At the MACE-MPA-0+D3(BJ) (machine-learned potential) level, ordered Ge2.5Si0.5N4 in I-4 shows an arithmetic mean of the Voigt and Reuss shear moduli of 96.40 GPa, an E_Hill of 248.5 GPa, an elastic constant C11 of 275.6 GPa, an elastic constant C12 of 156.4 GPa, an elastic constant C13 of 155.7 GPa and an elastic constant C33 of 276.8 GPa. At the GFN1-xTB (tight binding) level, AlP in Pa-3 shows an arithmetic mean of the Voigt and Reuss shear moduli of 35.87 GPa, an E_Hill of 91.04 GPa, an elastic constant C11 of 117.7 GPa, an elastic constant C12 of 39.63 GPa, an elastic constant C44 of 33.90 GPa and a Voigt-Reuss-Hill Poisson ratio ν_VRH of 0.269. At the PET-OMat-S (machine-learned potential) level, PbSi7C8 in P3m1 shows an arithmetic mean of the Voigt and Reuss shear moduli of 145.7 GPa, an E_Hill of 344.9 GPa, an elastic constant C11 of 397.5 GPa, an elastic constant C12 of 86.10 GPa, an elastic constant C13 of 54.58 GPa and an elastic constant C33 of 450.4 GPa. At the BLYP level, ReO3-type ScF3 shows an arithmetic mean of the Voigt and Reuss shear moduli of 36.91 GPa, an E_Hill of 97.75 GPa, an elastic constant C11 of 249.7 GPa, an elastic constant C12 of 14.03 GPa and an elastic constant C44 of 12.37 GPa. According to SevenNet-0 (machine-learned potential), Cd3Ba3SiGe2 in R32 has an arithmetic mean of the Voigt and Reuss shear moduli of 14.89 GPa, an E_Hill of 39.89 GPa, an elastic constant C11 of 67.05 GPa, an elastic constant C12 of 36.12 GPa, an elastic constant C13 of 25.17 GPa and an elastic constant C33 of 66.40 GPa. According to PET-MAD-S 1.6 (machine-learned potential), OsO3 in Pm-3m has an arithmetic mean of the Voigt and Reuss shear moduli of 129.3 GPa, an E_Hill of 328.8 GPa, an elastic constant C11 of 561.1 GPa, an elastic constant C12 of 78.37 GPa, an elastic constant C44 of 82.86 GPa and a Voigt-Reuss-Hill Poisson ratio ν_VRH of 0.271. At the DFT (PBE) level, ordered AlP0.75Sb0.25 in Amm2 shows an arithmetic mean of the Voigt and Reuss shear moduli of 40.80 GPa, an E_Hill of 102.7 GPa, a Voigt-Reuss-Hill Poisson ratio ν_VRH of 0.259, an empirically estimated Vickers hardness of 6.160 GPa and a longitudinal sound speed in the polycrystalline material of 6.557 km s⁻¹. According to PET-OMat-S (machine-learned potential), ScHfCo2 in Pm-3m has an arithmetic mean of the Voigt and Reuss shear moduli of 60.02 GPa, an E_Hill of 155.2 GPa, a highest Gamma-point phonon wavenumber of the calculated cell of 267.7 1/cm, a total energy with respect to the Fm-3m-ordered phase of -7.675 meV per atom, a Voigt-Reuss-Hill Poisson ratio ν_VRH of 0.293 and a longitudinal sound speed in the polycrystalline material of 4.747 km s⁻¹. At the DFT (PBE) level, ordered Zn2Sn0.5Si0.5O4 in F-43m shows an arithmetic mean of the Voigt and Reuss shear moduli of 39.65 GPa, an E_Hill of 109.7 GPa, an elastic constant C11 of 183.5 GPa, an elastic constant C12 of 143.5 GPa and an elastic constant C44 of 62.59 GPa. According to MACE-MPA-0 (machine-learned potential), Al4Ga3YN8 in Cm has an arithmetic mean of the Voigt and Reuss shear moduli of 75.03 GPa, an E_Hill of 195.1 GPa, a Voigt-Reuss-Hill Poisson ratio ν_VRH of 0.300, a longitudinal sound speed in the polycrystalline material of 7.625 km s⁻¹, a polycrystalline transverse sound velocity of 4.077 km s⁻¹ and a Debye temperature from elastic constants of 593.6 K. At the PET-OMat-S (machine-learned potential) level, WTeMoO9 in P2/m shows an arithmetic mean of the Voigt and Reuss shear moduli of 105.6 GPa and an E_Hill of 257.2 GPa. In the lab, Sb2Te3 (R-3m) shows a shear modulus of 18 GPa (polycrystal, 300 K, resonant ultrasound) and a Young's modulus of 45 GPa (polycrystal, 300 K, resonant ultrasound). According to PET-OMat-S+D3(BJ) (machine-learned potential), Sb2Te3 in R-3m has an arithmetic mean of the Voigt and Reuss shear moduli of 15.22 GPa, an E_Hill of 38.05 GPa, an elastic constant C11 of 54.83 GPa, an elastic constant C12 of 12.38 GPa, an elastic constant C13 of 19.84 GPa and an elastic constant C33 of 26.06 GPa. According to MACE-MPA-0 (machine-learned potential), AlNiLa2O6 in C2/m has an arithmetic mean of the Voigt and Reuss shear moduli of 46.93 GPa, an E_Hill of 127.2 GPa, a Voigt-Reuss-Hill Poisson ratio ν_VRH of 0.355, a longitudinal sound speed in the polycrystalline material of 5.635 km s⁻¹, a polycrystalline transverse sound velocity of 2.670 km s⁻¹ and a Debye temperature from elastic constants of 395.2 K. According to GFN1-xTB (tight binding), In3P2As in I-4m2 has an arithmetic mean of the Voigt and Reuss shear moduli of 20.86 GPa, an E_Hill of 56.30 GPa, an elastic constant C11 of 95.58 GPa, an elastic constant C12 of 38.89 GPa, an elastic constant C13 of 52.63 GPa and an elastic constant C33 of 81.74 GPa. According to EAM (force field), L12 Pd3Ni has an arithmetic mean of the Voigt and Reuss shear moduli of 53.17 GPa, an E_Hill of 145.4 GPa, an elastic constant C11 of 223.1 GPa, an elastic constant C12 of 162.9 GPa, an elastic constant C44 of 77.83 GPa and a Voigt-Reuss-Hill Poisson ratio ν_VRH of 0.368. According to MACE-MPA-0 (machine-learned potential), TiBaSe3 in Amm2 has an arithmetic mean of the Voigt and Reuss shear moduli of 12.05 GPa and an E_Hill of 32.73 GPa. According to PET-OMat-S (machine-learned potential), IrPtGeSi in Pmn21 has an arithmetic mean of the Voigt and Reuss shear moduli of 81.85 GPa and an E_Hill of 213.3 GPa. At the SevenNet-l3i5 (machine-learned potential) level, WFeSr3O7 in I4mm shows an arithmetic mean of the Voigt and Reuss shear moduli of 55.81 GPa, an E_Hill of 143.5 GPa, an elastic constant C11 of 222.3 GPa, an elastic constant C12 of 70.64 GPa, an elastic constant C13 of 73.91 GPa and an elastic constant C33 of 143.6 GPa. According to CHGNet 0.3.0 (machine-learned potential), Fe2RuBiO6 in R3 has an arithmetic mean of the Voigt and Reuss shear moduli of 29.01 GPa, an E_Hill of 79.14 GPa, an elastic constant C11 of 171.3 GPa, an elastic constant C12 of 105.1 GPa, an elastic constant C13 of 75.52 GPa and an elastic constant C33 of 91.84 GPa. Experiment gives Cr (Im-3m) a shear modulus of 115 GPa (polycrystal, 298 K), a Young's modulus of 289 GPa (293 K), a C11 of 339.8 GPa (bcc, 298 K), a C12 of 67.8 GPa (bcc, single crystal, 298 K, adiabatic), a C44 of 100.8 GPa (bcc, single crystal, 298 K, adiabatic) and a Poisson's ratio of 0.21 (polycrystal, 295 K). At the PET-OMat-S (machine-learned potential) level, Cr in Im-3m shows an arithmetic mean of the Voigt and Reuss shear moduli of 117.9 GPa, an E_Hill of 296.6 GPa, an elastic constant C11 of 418.6 GPa, an elastic constant C12 of 96.42 GPa, an elastic constant C44 of 95.51 GPa and a Voigt-Reuss-Hill Poisson ratio ν_VRH of 0.258. At the PET-OMAD-S (machine-learned potential) level, Cd3ZnHg2SSe5 in P3m1 shows an arithmetic mean of the Voigt and Reuss shear moduli of 14.98 GPa, an E_Hill of 41.05 GPa, an elastic constant C11 of 69.97 GPa, an elastic constant C12 of 44.79 GPa, an elastic constant C13 of 38.61 GPa and an elastic constant C33 of 94.18 GPa. At the PBE+D3 level, P2Se3 in R-3m shows an arithmetic mean of the Voigt and Reuss shear moduli of 24.94 GPa, an E_Hill of 61.53 GPa, an elastic constant C11 of 127.0 GPa, an elastic constant C12 of 27.67 GPa, an elastic constant C13 of 17.80 GPa and an elastic constant C33 of 34.46 GPa. According to PET-OMAD-S (machine-learned potential), ordered In0.8Al0.2N in R3m has an arithmetic mean of the Voigt and Reuss shear moduli of 55.07 GPa, an E_Hill of 146.1 GPa, an elastic constant C11 of 223.8 GPa, an elastic constant C12 of 99.41 GPa, an elastic constant C13 of 87.36 GPa and an elastic constant C33 of 270.5 GPa. According to MACE-MPA-0 (machine-learned potential), Zr2Si3O10 in C2 has an arithmetic mean of the Voigt and Reuss shear moduli of 14.90 GPa, an E_Hill of 40.46 GPa, a Voigt-Reuss-Hill Poisson ratio ν_VRH of 0.357, a longitudinal sound speed in the polycrystalline material of 6.328 km s⁻¹, a polycrystalline transverse sound velocity of 2.980 km s⁻¹ and a Debye temperature from elastic constants of 328.3 K.